DFT results

| formula | space group | system | functional | mean atomic volume [Å³/atom] | experiment |
|---|---|---|---|---|---|
| Mg2CdHgSe4 | I-42m, no. 121 | - | PET-OMat-S (machine-learned potential) | 29 | - |
| Mg5SSeTe3 | R3m, no. 160 | -1.6% uniaxial strain along [0001] | r2SCAN | 30 | - |
| Cu2SnCl6 | R3, no. 146 | -1.5% biaxial strain in the (0001) plane | HSE06+D3(BJ) | 22 | - |
| HfZn2Si | P4/mmm, no. 123 | - | r²SCAN+D3(BJ)-ATM | 15 | - |
| CoAgCu3 | R3m | - | HSE03 | 14 | - |
| Cd7S4TeSe2 | Cm | - | PET-MAD-S 1.6 (machine-learned potential) | 28 | - |
| NdNi4In | F-43m, no. 216 | - | PBEsol | 14 | - |
| Cs3RbTe2 | P-4m2, no. 115 | at 0.5 GPa | LDA | 50 | - |
| AgCuZnAl | F-43m, no. 216 | - | r²SCAN+rVV10 | 14 | - |
| ZnSnTe2 | R-3m, no. 166 | - | LDA+SOC | 26 | - |
| CoB | Pnma | +3% biaxial strain in the (010) plane | r²SCAN+rVV10 | 8 | unstrained CoB (Pnma): volume 7.86 Å³/atom (diffraction) |
| Sc2Pt4ZnCd | Cmmm | - | rMS-RPBEl | 16 | - |
| In2GaAsPSb | P1, no. 1 | - | HSE06 | 28 | - |
| TaAgAl | I4mm, no. 107 | - | HSE03 | 17 | - |
| lanthanum scandium oxide | P-6m2, no. 187 | - | PET-OMat-S+D3(BJ) (machine-learned potential) | 19 | LaScO3 (Pnma): volume 13.31 Å³/atom (diffraction) |
| TiTaZn4 | P4/mmm, no. 123 | - | OFR2 | 15 | - |
| cubic SrHfO3 | Pm-3m | at 10 GPa | BLYP | 14 | - |
| Cs3Ag3As2 | R-3m, no. 166 | - | PBEsol | 32 | - |
| Sn2ZrF8 | C2/m, no. 12 | -2.4% biaxial strain in the (001) plane | rVV10 | 17 | - |
| Cd2Hg2S3Se | Pmm2 | - | PET-MAD-S 1.6 (machine-learned potential) | 27 | - |
| Ca5OSe4 | I-4m2, no. 119 | - | HSE06 | 30 | - |
| Mg2ClI3 | Pm, no. 6 | - | r²SCAN+D3(BJ)-ATM | 32 | - |
| SrHfN2 | P4/nmm, no. 129 | - | r2SCAN | 17 | - |
| ZnCdO2 | P-6m2, no. 187 | - | r2SCAN | 14 | - |